{"formula": "CaTi₂Ga₄ intermetallic", "sg": "#139", "xc": "PBEsol", "mean atomic volume [A^3/atom]": 17.3}
{"formula": "Cu₂SiSe₃", "sg": "#36", "xc": "PBEsol", "mean atomic volume [A^3/atom]": 20.4}
{"formula": "W6Mo", "sg": "I4/mmm", "xc": "SevenNet-l3i5 (machine-learned potential)", "mean atomic volume [A^3/atom]": 16.2}
{"formula": "barium gold antimonide (Ba₂Au₅Sb₃)", "sg": "#115", "xc": "PET-OMat-S (machine-learned potential)", "mean atomic volume [A^3/atom]": 28.2}
{"formula": "CrRu6Pd2", "sg": "Immm", "xc": "PBEsol", "mean atomic volume [A^3/atom]": 13.4}
{"formula": "ruthenium phosphide (RuP₃)", "sg": "#2", "xc": "PBEsol", "mean atomic volume [A^3/atom]": 15.0}
{"formula": "Co₄BC", "sg": "#43", "xc": "r2SCAN", "mean atomic volume [A^3/atom]": 9.0}
{"formula": "Ba₄Mg₄Bi₂SbAsH₄", "sg": "#6", "xc": "PBEsol", "mean atomic volume [A^3/atom]": 24.3}
{"formula": "CsBeF3", "sg": "P212121", "measured": "CsBeF3 (Pnma): volume = 18.54 Å³/atom (diffraction)", "xc": "PET-OMAD-S (machine-learned potential)", "mean atomic volume [A^3/atom]": 18.3}
{"formula": "Mg₄GaSn₅ intermetallic", "sg": "#123", "xc": "r2SCAN+D3(BJ)-ATM", "mean atomic volume [A^3/atom]": 23.0}
{"formula": "LaYMn₂Al₆ intermetallic", "sg": "#225", "xc": "r2SCAN", "mean atomic volume [A^3/atom]": 19.0}
{"formula": "Sc₃Pt₂Ag₃ intermetallic", "sg": "#189", "xc": "r2SCAN-L", "mean atomic volume [A^3/atom]": 19.1}
{"formula": "TiSe₂S", "sg": "#11", "xc": "rev-vdW-DF2", "mean atomic volume [A^3/atom]": 20.3}
{"formula": "ordered CdTe₀.₅S₀.₂₅Se₀.₂₅", "sg": "#8", "xc": "PBEsol+D3(BJ)", "mean atomic volume [A^3/atom]": 29.6}
{"formula": "Cs2TeCl4Br2", "sg": "I4/mmm", "xc": "SevenNet-l3i5 (machine-learned potential)", "mean atomic volume [A^3/atom]": 37.2}
{"formula": "TaAu4", "sg": "I4/mmm", "xc": "HSE06", "mean atomic volume [A^3/atom]": 17.5}